First-principles data

When InSbS (Pnma) is calculated with r2SCAN+rVV10, the bulk modulus is 32 GPa.
When Nb₈W₆O₇ (P4/mmm) is calculated with Meep, on r2SCAN, the wire-grid extinction ratio at 365 nm is 28.0 dB and the wire-grid transmittance at 365 nm is 65 %.
We ran DFT-r2SCAN on CsMoF₄ (P2₁/c) and found that its shear modulus is 14 GPa and its Young's modulus is 36 GPa.
We ran DFT-PBEsol on IrBeB3 (Pmn21) and found that its shear modulus is 203 GPa and its Young's modulus is 493 GPa.
When KCu2ScB2S6 (P-3) (gap: HSE06, wavelength: 589, thickness: 500) is calculated with an independent-particle absorption spectrum (r2SCAN, shifted to HSE06's gap), the theoretical height of the onset of absorption above the band gap is 0.13 eV, the refractive index at 589 nm is 2.43 and the birefringence at 589 nm is 0.514.
We ran r2SCAN+U on orthorhombic CuGeO₃ and found that its largest atomic moment is 0.73 μB, its magnetisation is 0.00 T and its lead of parallel spins over the best other order is -15 meV per magnetic atom.
When B₂₂P₃SeS₃ (P-3m1) is calculated with DFT-r2SCAN, the volume is 10.7 Å³/atom.
We ran DFT-r2SCAN on NaLuCd₂Te₄ (P-3m1) and found that its formation energy is -0.99 eV/atom.
When La4Ga6O15 (Ima2) is calculated with DFT-r2SCAN, the volume is 13.6 Å³/atom. In experiments on it, the volume is 13.54 Å³/atom (293 K, diffraction).
We ran r2SCAN+rVV10 on HgGa₂Se₂ (R-3m) and found that its net magnetic moment is 0.00 μB/atom.
We ran r2SCAN+U on WO₃ (P2₁/c) and found that its electronic permittivity is 5.27, its lowest optical vibration is 57 cm⁻¹, its highest vibration at Γ, with the longitudinal shift is 1072 cm⁻¹, its largest principal refractive index is 2.41 and its largest principal Born charge of W is 9.87 e. Measurements on WO3 (phase not stated) find an electronic permittivity of 5 (298 K, evaporated film).
When Ta₂W₃Si₁₀ (I4/mmm) is calculated with r2SCAN+rVV10, the shear modulus is 190 GPa and the Young's modulus is 442 GPa.
When MgS (F-43m) is calculated with DFT-r2SCAN, the net magnetic moment is 0.00 μB/atom.
When MgO (F-43m) is calculated with r2SCAN, Reuss's bound at 300 K, the Reuss bulk modulus at 300 K by r2SCAN is 121.1 GPa. Experiment gives MgO (NaCl-type cubic, Fm-3m) a bulk modulus of 160 GPa (powder, 300 K, synchrotron XRD in diamond-anvil cell).
We ran r2SCAN+U+rVV10 on Fe₂Sb₄O(CO₂)₄F₂₄ (C2) and found that its formation energy is -2.11 eV/atom.
When the (001) facet of Be₂Mn₂Al₃Rh₅Se₁₆ (P2/m) is calculated with DFT-r2SCAN (remark: may be polar), the surface energy is 0.71 J/m2.
When ScNb₄C₄H (I4/m) is calculated with linear response in PBEsol, the electron-phonon coupling λ is 0.65.
When Re2CoGaGe4 (Pnn2) is calculated with DFT-PBEsol, the volume is 14.6 Å³/atom.
We ran r2SCAN+rVV10 on the (331) facet of NF₃ (Fd-3) (remark: perhaps lowered by a distortion) and found that its surface energy is 0.02 J/m2.
We ran DFT-PBEsol on CuBe (Pm-3m) and found that its phonon-limited resistivity at 300 K along the best direction is 4.04 μΩ cm, its ratio of the highest to the lowest resistivity by direction is 1.00, its phonon-limited resistivity at 77 K by Ziman's formula is 0.42 μΩ cm, its rise of the phonon-limited resistivity with temperature at 300 K is 0.423 % per K, its Drude lifetime of the electrons at 300 K is 13.4 fs and its plasma energy in PBEsol is 9.51 eV.
We ran DFT-r2SCAN on the (100) surface of Pb3(AsO4)2 (P21/c) and found that its ionization energy is 5.78 eV.
We ran r2SCAN+U on Fe₂TiO₅ (C2/c) and found that its formation energy is -2.27 eV/atom. In the lab, Fe2TiO5 (pseudobrookite, Cmcm) shows a formation enthalpy of -1753.5 kJ/mol (298 K).
We ran DFT-HSE06 on Pb₄La₂O₇ (P-1) and found that its volume is 21.1 Å³/atom. In experiments on it, the volume is 19.57 Å³/atom (293 K, diffraction).
When TaC (P6₃/mmc) is calculated with r2SCAN+rVV10, the shear modulus is 228 GPa and the Young's modulus is 561 GPa. In experiments on TaC (B1, Fm-3m), the shear modulus is 220 GPa (300 K). In experiments on TaC (Fm-3m), the Young's modulus is 537 GPa (room-temperature experiment of Brown et al. 1966).
When KInP₂ (P2₁) is calculated with r2SCAN+rVV10, the volume is 27.9 Å³/atom.
We ran DFT-HSE06 on TlSe-type TlInS2 (I4/mcm) and found that its theoretical least direct gap is 1.49 eV. When TlInS2 (layered, C2/c) is measured, the smallest direct gap is 2.58 eV (10 K, absorption and reflection spectroscopy).
We ran HSE06+D3 on GeSe₂ (C2/c) and found that its theoretical least direct gap is 2.10 eV and its density is 4.66 g/cm³. In the lab, GeSe2 (P21/c) shows a band gap of 2.5 eV (crystalline). In the lab, GeSe2 (layered, α-GeS2 type, P21/c) shows a density of 4.39 g/cm³.
When Hg₃In₆P₇Se₂ (Imm2) is calculated with r2SCAN+rVV10, the theoretical band gap is 0.00 eV.
We ran DFT-r2SCAN on Sr₂MgSbO₆ (Fm-3m) and found that its spin polarisation of the current, negative for the minority spin is -100 %, its lowest plasma frequency of any direction is 1.94 eV, its highest plasma frequency of any direction is 1.94 eV, its resistivity times mean free path is 30.7 10⁻¹⁶ Ω m², its resistivity times mean free path, along the best axis is 30.7 10⁻¹⁶ Ω m² and its resistivity times mean free path, along the worst axis is 30.7 10⁻¹⁶ Ω m².
We ran DFT-PBEsol on Sc₄HfN₅ (I4/m) and found that its shear modulus is 178 GPa and its Young's modulus is 423 GPa.
We ran DFT-r2SCAN on MoTc (Pm-3m) and found that its net magnetic moment is 0.00 μB/atom.
We ran DFT-r2SCAN on CuMo₂O₇ (C2) and found that its largest atomic moment is 0.62 μB, its magnetisation is 0.00 T and its lead of parallel spins over the best other order is -27 meV per magnetic atom.